| Crystal | Space group | Case | Functional | Remark | Result | observed |
|---|---|---|---|---|---|---|
| Sc12Co2OsSnSi2 | P-6, hexagonal | - | DFT (r2SCAN) | - | volume 20 Å³/atom | - |
| MgSc2Te4 | Pnma, orthorhombic | point defect H_i | r2SCAN+rVV10, against HSE06's band edges | - | defect's donor level, below the conduction-band bottom 0.86 eV; defect's acceptor level, above the valence-band top 0.55 eV; defect's deepest level, from the nearer band edge 0.55 eV; formation energy of interstitial H⁺ at the valence-band top 1.22 eV | - |
| KAl4O2N3 | P-4m2 | - | r2SCAN+rVV10 | - | formation energy -2.1 eV/atom | - |
| SrPr11MgBr35 | Pm | - | r2SCAN+rVV10 | 4f moments left out | net magnetic moment 0.0 μB/atom | - |
| 2H delafossite copper(I) aluminate | - | - | TASK | - | calculated band gap 2.8 eV | - |
| TlPd2O4 | I41/a, tetragonal | (121)-oriented surface | DFT (r2SCAN) | - | work function 5.5 eV | - |
| Cs2NaYBr6 | R-3m, rhombohedral | (01-12)-oriented surface | DFT (r2SCAN) | - | ionization energy 6.3 eV | - |
| silver metaantimonate | Cmce, orthorhombic | - | SCAN | - | volume 14 Å³/atom | AgSbO3 (Fd-3m): volume 13.44 Å³/atom (298 K, diffraction) |